Measurements on unstrained Sc6FeSb2 (P-62m) find a volume of 21.81 Å³/atom (diffraction). At the PBEsol level, Sc<sub>6</sub>FeSb<sub>2</sub> in P-62m (-2% equibiaxial strain in (0001)) shows a volume per atom of 20.7 Å^3/atom.

According to PBEsol, Li2NbSe2 in P-4m2 (P-4m2 order with 67% unlike pairs) has a calculated bandgap energy of 0.00 eV.

According to r2SCAN, L12 ZrIr<sub>3</sub> has a DOS within ~0.2 eV of E<sub>F</sub> of 0.634 states/eV per atom and a ⟨v<sub>F</sub>⟩ of 5.334 10⁵ m/s.

According to PBE, Y<sub>2</sub>CuMn<sub>3</sub>Ge<sub>4</sub> in Pmm2 has an enthalpy of formation of -0.47 eV per atom.

According to PBEsol, CdZn4O5 in Cm (+0.8% biaxial strain in the (001) plane) has a ΔE vs. the undeformed cell of 0.536 meV atom⁻¹ and a mean in-plane stress σ<sub>∥</sub> (positive = tensile) of 0.921 GPa.

At the PBE level, Fe<sub>5</sub>Ni in P-6m2 (remark: not the ground state; doubtful) shows a calculated bandgap energy of 0.00 eV.

At the PBE+D3(BJ) level, LiHgP in F-43m shows an enthalpy of formation of -0.33 eV per atom.

According to PBE, iridium ditelluride in Pa-3 has a DOS within ~0.4 eV of E<sub>F</sub> of 0.671 states/eV per atom.

At the PET-OMAD-S (machine-learned potential) level, ordered Hf<sub>0.5</sub>Zr<sub>0.5</sub>TiMoN<sub>3</sub> in Pm (+2% biaxial strain in (001), no Poisson relaxation) shows a ΔE vs. the undeformed cell of 14.19 meV atom⁻¹ and a mean in-plane stress σ<sub>∥</sub> (positive = tensile) of 10.60 GPa.

According to LDA, Cd2VAsO7 in C2/m (+5.4% shear strain between [100] and [010]) has a ΔE vs. the undeformed cell of 5.863 meV atom⁻¹ and a shear stress τ of 2.577 GPa.

Experimentally, ZrB2 (P6/mmm) has a formation enthalpy of -78 kcal/mol, or -1.13 eV/atom (C32, 298 K). According to SCAN, AlB2-type zirconium boride has an enthalpy of formation of -1.05 eV per atom.

As measured, CsAgO (KAgO type, I-4) has a density of 5.26 g/cm³ (X-ray density). At the PBEsol level, CsAgO in Cmcm shows a D<sub>calc</sub> of 4.875 g/cc, a mean distance to the closest neighbouring atom of 2.340 Å, a length of lattice vector a of 5.713 Å, a lattice constant b of 11.11 Å, a cell parameter along the c axis of 5.511 Å and an average of the 2 shortest interatomic distances from the Ag site of 2.035 Å.

At the PBEsol level, ZrMoCoSi<sub>2</sub> in I-4m2 (+1% equibiaxial strain in (001)) shows a length of lattice vector a of 3.782 Å, a cell parameter along the c axis of 10.48 Å, a D<sub>calc</sub> of 6.694 g/cc, a mean distance to the closest neighbouring atom of 2.462 Å, a shortest Zr nearest-neighbour distance of 2.912 Å and a longest Zr–neighbour distance in the first coordination sphere of 3.232 Å.

According to PBE+U, MgCuCrO<sub>4</sub> in Pnma has a volume per atom of 11.1 Å^3/atom.

According to PBE, hafnium dioxide in P4<sub>2</sub>/nmc (remark: doubtful) has a min. optical phonon freq. at Γ (imag. as negative) of 42.20 cm-1.

At the PBE level, ZrSi<sub>3</sub>O<sub>8</sub> in P3m1 shows a volume per atom of 20.2 Å^3/atom.